Calculated properties

r2SCAN+rVV10 predicts that the platinum vanadium selenide Pt2VSe3 (P2_1/m, No. 11) has a states at Fermi level with spin-orbit coupling of 0.47 per eV per atom.
HSE06 gives the lanthanum gold germanide LaAuGe (P6_3mc, No. 186) a calculated band gap of 0.00 eV.
r2SCAN gives the tantalum gallium boride Ta10Ga6B (P-31m, No. 162) an interband ε2 (0.5 eV) of 51, an interband ε2 (0.75 eV) of 43, an interband ε2 (1 eV) of 32, an interband ε2 (1.25 eV) of 24, an interband ε2 (1.5 eV) of 21 and an interband ε2 (2 eV) of 24.
r2SCAN predicts that intermetallic Mn5Pt6Al (Cmmm, No. 65) has a states at the Fermi level per eV per atom of its element (Mn 3d) of 0.18, a states at the Fermi level per eV per atom of its element (Pt 5d) of 0.15 and a states at the Fermi level per eV per atom of its element (Al 3p) of 0.22.
r2SCAN predicts that gadolinium zirconate (Gd2Zr2O7) (P2_1/c, No. 14) has an effective density of valence states at 300 K of 8.5e+20 per cm³, a distance to the next valence band of its spin of 0.00 eV and a distance to the valence top of the other spin of 0.02 eV.
r2SCAN+rVV10 shifted to the HSE06 gap predicts that C11H6Li2N6O (Ima2) has a refractive index at 589 nm (along a) of 1.76, a refractive index at 589 nm (along b) of 1.70 and a refractive index at 589 nm (along c) of 1.56.
HSE06 gives the strontium rhodium copper hydride SrRhCuH6 (P312, No. 149) a calculated least direct gap of 2.28 eV and a calculated band gap with spin-orbit coupling of 1.10 eV.
r2SCAN predicts that Zr2Ni3RhSi4 (P-4m2) has a mean Bader basin volume (Zr) of 13.7 Å³, a mean Bader basin volume (Ni) of 14.2 Å³, a mean Bader basin volume (Rh) of 18.7 Å³ and a mean Bader basin volume (Si) of 12.6 Å³.
r2SCAN gives intermetallic HfPt2Zn3 (P6/mmm, No. 191) a quadrupole coupling size (Zn) of 22.1 MHz and a highest NQR line (Zn) of 6.14 MHz.
r2SCAN gives the potassium strontium vanadium oxide K2SrV4O12 (P4/nbm, No. 125) a volume of 16.7 Å³/atom. When it is measured, the volume is 16.75 Å³/atom (diffraction).
r2SCAN+U+rVV10 gives Tl2Cu3(AsF6)F6 (R-3m) a site moments (Cu) of 0.54 μB.
r2SCAN predicts that intermetallic Ti3Rh2Zn (P4/mmm, No. 123) has an interband ε2 (3 eV) of 15 and an interband ε2 (5 eV) of 11.